Calculated properties

formula	space group	system	lab value	method	remark	magnetic moment per atom [μB/atom]
L12 CrNi3	Pm-3m	+1% uniaxial strain along [001]	-	AM05	-	0.5
GeRu2O6	P-31m	-	-	DFT (r2SCAN)	-	0.2
FeB2 (iron diboride)	P6/mmm	lattice fixed to that of MoB2	-	OFR2	-	1.0
Ru2Co2Ni	P2/m	(001)-plane biaxial strain: -1%	-	hybrid DFT (HSE06)	-	1.3
CoAu2AgIn	P3m1	-	-	DFT (r2SCAN)	-	0.4
Ca2ZrMnO6	Fm-3m	lattice fixed to that of Sr2ZrMnO6	-	vdW-DF	-	0.3
RuTiAl	I4mm	+6.75% shear strain between [110] and [001]	-	vdW-DF2	-	0.0
VAg	P4/nmm	on the lattice of TiAg	-	PBEsol+SOC	-	0.5
CoCu2In2	P3m1	lattice fixed to that of CoAu2In2	-	DFT (r2SCAN)	-	0.4
VNiIrPt	Pmmm	-	-	DFT (PBEsol)	-	0.1
L12 MnNi3	Pm-3m	-1% [110] uniaxial strain	unstrained MnNi3 (Cu3Au type (L1_2), Pm-3m): saturation moment per atom 1.02 μB	hybrid DFT (HSE06)	-	1.5
VPt3	Pm-3m	+1.5% uniaxial strain along [001]	unstrained VPt3 (Pm-3m): saturation moment per atom 0.025 μB (4.2 K, high-field magnetization to 150 kOe)	WC	doubtful	0.3
MgCu2VTe4	I-42m	lattice fixed to that of MgCu2SnTe4	-	r²SCAN+rVV10	-	0.1
TiAg2	Cmmm	lattice fixed to that of TiRu2	-	rSCAN	-	0.5
NiF3 (nickel trifluoride)	Pm-3m	-	-	optB88-vdW	-	0.1
FeCuN	P4/nmm	-	-	hybrid DFT (HSE06)	-	1.4
α-AuO2F6	-	at p = 1 GPa	-	HSE12s	-	0.1
Cr2PdNi3P3	Amm2	-	-	DFT (PBEsol)	-	0.3
CeCuSi	P6_3/mmc	-	net moment 0.4 μB/atom (roughly, extrapolated to zero field, at 4.2 K, by high-field magnetisation, on a powder)	hybrid DFT (HSE06)	-	0.3
Mn2RhB2	Cmmm	shear strain of +4.5% between the [010] and [001] directions	-	hybrid DFT (HSE06)	-	1.6
Gd2YAg2Al	I4mm	-	-	optB86b-vdW+U	-	2.4
Cu2NiSiS3Te	Cm	-	-	r²SCAN+rVV10	-	0.2
NiPt2Pd	P4/mmm	-	-	DFT (PBEsol)	-	0.4
NiWO4	P2/c	+1% biaxial strain in the (001) plane	-	DFT (PBEsol)	not the ground state	0.3